formula  symmetry  case  measured  theory  remark  result
CoSc2Mg2  I4/mmm, No. 139  -  -  SevenNet-l3i5 (machine-learned potential)  -  average volume per atom 20.1 Å³ per atom
In4AgRh5  P4/mmm, No. 123  (101) facet, 12.5 Å slab  -  MACE-MPA-0 (machine-learned potential)  -  surface energy 1.67 J m⁻²
Nb3VGa2C2  P3m1  Al substituting for Ga (next to 6 Ga, 3 Nb and 3 V), 1 in 8  -  HSE06  -  substitution energy E_sub 0.07 eV
Ga2Zn3Ag2  C2/m, No. 12  (001) facet, 19.6 Å slab  -  r²SCAN  -  mean distance to the closest neighbouring atom 2.658 Å; distance between the top and bottom atomic planes of the slab 18.72 Å; shortest interatomic contact 2.641 Å
ScBi2AlO6  P21/c  (010) surface, 5.6 Å film  -  HISS  -  IP 6.28 eV
Sc5AsTe5  C2/m, No. 12  (100) facet, 6.0 Å slab  -  r²SCAN  -  surface energy 1.01 J m⁻²
reidite (ZrSiO4)  I41/a  -  ZrSiO4 (I41/amd): band gap = 7.1 eV (estimate from synchrotron-excited luminescence spectra)  r2SCAN+D3(BJ)  -  calculated maximum bandgap in the neighbourhood of the Fermi energy 4.749 eV; calculated occupied-unoccupied gap 4.749 eV
Ca3InN3  Cmcm  -  -  PBEsol  -  modulus of rigidity (Hill average) 45.99 GPa; Young's modulus E in the Hill approximation 115.1 GPa; VRH Poisson's ratio 0.252; longitudinal wave velocity of the polycrystalline aggregate 5.932 km s⁻¹; polycrystalline shear wave velocity 3.418 km s⁻¹
Ti4Bi2O11  C2/m, No. 12  vanadium-for-Ti substitution (site 2 of 2), 1 out of 8  -  MS-PBEl  -  total spin magnetic moment of the cell 0.999 μ_B; max. atomic spin moment ms 0.911 μ_B
LaSc5Rh4  P4/mmm  (101) surface, 12.6 Å film  -  r²SCAN  -  work function φ 3.46 eV
Ag2BaGeS4  I-42m, No. 121  -  -  revTPSS  doubtful: it includes the strain energy of another functional's geometry  formation energy -0.76 eV/atom
Mo2VReTe8  Pmm2  Br substituting for Te (next to 2 Mo and 1 Re), 12.5% Br  -  r²SCAN  doubtful  total spin magnetic moment of the cell 1.293 μ_B
WTi4  P21/m, No. 11  (010) facet, 6.9 Å slab  -  rev-vdW-DF2  -  work function φ 4.52 eV
Ir2Lu5  C2/c, No. 15  (001) facet, 10.4 Å slab  -  PET-MAD-S 1.6 (machine-learned potential)  -  surface energy 1.52 J m⁻²
NiAu4  I4/m  (110) surface, 8.9 Å film  -  AM05  -  work function φ 5.04 eV
AuCu5  Cmmm  (010) surface, 11.0 Å film  -  HSE06  -  calculated energy gap 0.00 eV
Al2Cu5Ni  P4/mmm, No. 123  neutral antisite Al on the Cu sublattice (Al_Cu) (next to 4 Al, 6 Cu and 2 Ni), supercell size: 32 atoms, reference: pure elements  -  HSE06  doubtful: it includes the strain energy of another functional's geometry  E_form -0.52 eV
PdCsBr3  C2/c, No. 15  -  -  PET-OMAD-S (machine-learned potential)  -  bulk modulus B0 10 GPa
In3Ir2Ti3  P-62m, No. 189  (10-10) facet, 6.3 Å slab  -  BEEF-vdW  -  work function φ 4.41 eV
Sc5TiAs6  C2/m  (010) surface, 17.0 Å film  -  HSE06  -  mean density of states in a window of roughly ±0.2 eV centred on EF 0.194 states/eV per atom
SrMg2InGe  I4mm  neutral Mg-on-In antisite, 25-atom cell  -  TM  -  mean density of states in a window of roughly ±0.4 eV centred on EF 0.286 states/eV per atom
ordered LaGa0.5Al3.5  P-4m2, No. 115  neutral antisite Ga on the La sublattice (Ga_La), supercell size: 30 atoms, reference: pure elements  -  MS1  doubtful: it includes the strain energy of another functional's geometry  E_form 3.13 eV
chalcopyrite CuBSe2  I-42d, No. 122  (110) facet, 9.3 Å slab  -  r²SCAN  -  electron affinity (EA) 3.92 eV
CrYLaN4  P21/m, No. 11  -  -  r²SCAN  -  harmonic average of the effective mass of holes over crystal directions 1.596 m_e
AlIrTa  P-62m, No. 189  (10-10) facet, 19.3 Å slab  -  LDA  doubtful: it includes the strain energy of another functional's geometry  surface energy 3.07 J m⁻²
Pb4SnSeTe4  R-3m  In substituting for Sn, 1 in 4  -  SevenNet-l3i5 (machine-learned potential)  -  substitution energy E_sub 0.00 eV
ThTl2Au2Te4  C2/m  Zn substituting for Tl, 1 in 8  -  HSE06  -  calculated maximum bandgap in the neighbourhood of the Fermi energy 0.778 eV; calculated occupied-unoccupied gap 0.000 eV
Ga6PSb5  Pm, No. 6  neutral Ga-site vacancy (V_Ga) (site 2 of 6), 24-atom supercell  -  r²SCAN  -  avg. 1NN radial relaxation around the defect (+ outward, − inward) -0.110 Å; largest atomic shift in the host crystal 0.354 Å
ordered Cd0.4Zn0.6O  R-3m, No. 166  Mn-for-Zn substitution (Mn_Zn) (site 1 of 2), 1 out of 12  -  r²SCAN  -  substitution energy E_sub -0.75 eV
TaNb2Al  P4/mmm  Zr substituting for Ta, 1 in 8  -  r²SCAN  -  length of lattice vector a 3.407 Å; c 6.046 Å; mean dopant–neighbour distance over the 14 closest atoms 3.061 Å; ΔV/V (per-atom volumes) 0.673 %
Zn4CuPd3Sr2  P-4m2, No. 115  -  -  r²SCAN  -  mean density of states in a window of roughly ±0.4 eV centred on EF 0.351 states/eV per atom
Zn2CuY3  P4/mmm, No. 123  (101) facet, 9.9 Å slab  -  HSE06  -  mean density of states in a window of roughly ±0.2 eV centred on EF 0.696 states/eV per atom